Calculations on Ge2SSe in Pmc2_1, #26 with GW (G0W0 from PBE) yield a theoretical band gap of 1.5 eV. As measured, Ge2SSe (alloy, Pnma) has a band gap of 1.28 eV (optical absorption).
Calculations on a sheet of InGaSSe (two layers, turned 180°, Se over In) with LDA (VWN) yield a theoretical band gap of 1.1 eV.
With PBE0@PBE, we obtain for an ultrathin sheet of InGaSe2 a theoretical band gap of 3.1 eV.
Calculations on an ultrathin sheet of WSSe (180°-twisted bilayer, S-on-W stacking) with hybrid DFT (HSE06) yield a theoretical band gap of 1.6 eV.